DFT results

GeSnO2 in #99 was studied in vdW-DF2, where its hole eff. mass (directional harmonic avg.) equals 1.788 mₑ. CuAu-ordered Ga2PAs in P-4m2 was studied in PBE+D3(BJ), where its elastic modulus C33 equals 120.4 GPa, its elastic modulus C44 equals 60.44 GPa, its polycrystalline Poisson's ratio ν (Hill average) equals 0.243, its empirical-model Hv equals 7.162 GPa, its longitudinal acoustic velocity (polycrystalline average) equals 5.424 km s⁻¹ and its polycrystalline transverse sound velocity equals 3.161 km s⁻¹. TiO2 in #5 was studied in PBEsol, where its density equals 1.788 g cm⁻³, its nearest-neighbor distance averaged over all atoms equals 1.812 Å, its a-axis length equals 8.651 Å, its b-axis length equals 13.58 Å, its cell parameter along the c axis equals 5.532 Å and its β (conventional cell) equals 114.1 deg. Experimentally, TiO2 (rutile, P42/mnm) has a density of 4.1 g/cm³ (powder). Li2TaNbO6 in #146 (ε_biax = -1.5% in the (0001) plane) was studied in PET-OMat-S+D3(BJ) (machine-learned potential), where its cell volume per atom equals 10.9 Å3/atom. Within r2SCAN, marcasite-type FeP2 in #58 is found to have a hole eff. mass (directional harmonic avg.) of 1.637 mₑ. SnGe in #186 (ε_biax = -1.2% in the (11-20) plane) was studied in PBE, where its lattice strain perpendicular to the (11-20) planes equals 0.660 %. Within PBE, PbSb2O6-type SrSb2O6 in P-31m (+3% biaxial strain in the (0001) plane) is found to have a lowest zone-center optical phonon frequency (negative if imaginary) of 112.6 1/cm and a mean electronic dielectric constant ε∞ of 3.620. Within rev-vdW-DF2, 1T-HfSe2 (ε_biax = +3% in the (0001) plane) is found to have a cell volume per atom of 26.4 Å3/atom. hexagonal CrSi2 (+2.4% strain along [0001], no Poisson relaxation) was studied in PBEsol, where its hole eff. mass (directional harmonic avg.) equals 1.105 mₑ, its energy relative to the unstrained structure equals 8.513 meV per atom and its σ_uniaxial (tensile > 0) equals 9.447 GPa. Experiment gives unstrained CrSi2 (C40, P6222) a hole mass of 3.2 m_e (density-of-states). Within PBEsol, Al2NP in #115 is found to have a lowest zone-center optical phonon frequency (negative if imaginary) of 210.1 1/cm. Within AM05, SrGeN2 in #129 is found to have an elastic modulus C11 of 153.3 GPa, an elastic modulus C12 of 170.9 GPa, an elastic modulus C13 of 55.66 GPa, an elastic modulus C33 of 194.9 GPa and an elastic modulus C44 of 59.08 GPa. Within MACE-MPA-0+D3(BJ) (machine-learned potential), cubic spinel CdIn2O4 is found to have an enthalpy of formation of -1.67 eV/atom. Ru2Rh3Co3 in #156 (+3% (0001) biaxial strain, out-of-plane dimension fixed) was studied in PBEsol, where its nearest-neighbor distance averaged over all atoms equals 2.582 Å, its shortest Co–neighbor distance in the first coordination shell equals 2.559 Å and its longest Co bond length in the first coordination shell equals 2.714 Å. Mo3VS7Se in P3m1 (-0.5% biaxial strain in the (0001) plane) was studied in LDA (remark: doubtful), where its energy relative to the unstrained structure equals 0.793 meV per atom and its ⟨σ∥⟩ (tension positive) equals -1.419 GPa. Within PBEsol, 10H-SiC in P3m1 (+1% uniaxial strain along [0001]) is found to have a cell volume per atom of 10.4 Å3/atom. Measurements on unstrained SiC (P3m1) find a volume of 10.34 Å³/atom (diffraction). Within PBE, tetragonal SrTiO3 in #140 (+3% uniaxial strain parallel to [001]) is found to have a calculated energy gap of 2.05 eV. When SrTiO3 (perovskite, I4/mcm) is measured, the band gap is 3.25 eV (single crystal, 8 K, time-gated photoluminescence).